DFT results

1. HgCd₂S₃ [#156], ε_biax = +1% in the (0001) plane: PBE CBM effective mass 0.05 m_0
2. GaAl5P6 [Pm]: r2SCAN (remark: doubtful: it includes the strain energy of another functional's geometry) E_f -0.7 eV/atom
3. tetragonal LaOF [P4/nmm]: PBEsol (remark: doubtful: it includes the strain energy of another functional's geometry) ΔE relative to R3̄m -2.15 meV/atom
4. MoNb₅C₃N₃ [#156], ε_biax = -1.5% in the (0001) plane: r2SCAN a 2.967 Å, cell length c 16.64 Å, density 8.356 g/cm³, mean distance to the closest neighbouring atom 2.172 Å, shortest Nb nearest-neighbour distance 2.149 Å, distance from Nb to its farthest first-shell neighbor 2.302 Å
5. Mn₃W₂Si [#194]: PBE computed band gap on the k-point mesh, which may exceed the true gap (0 if below 0.1 eV) 0.00 eV
6. Cu₂AuI₃ [#156], [112̄0] axis strained by +2.4%, remaining dimensions unchanged: PET-OMat-S (machine-learned potential) strain energy E_s 2.581 meV/atom, uniaxial tensile stress (negative in compression) 1.109 GPa
7. NiFe₄ [#12], ε_biax = +3% in the (100) plane: PBE V/N 12 Å³ per atom
8. SiO₂ [#19], ε_biax = +1.5% in the (100) plane: Vashishta (force field) V/N 14 Å³ per atom [lab value: unstrained SiO2 (P212121): volume 15.57 Å³/atom (diffraction)]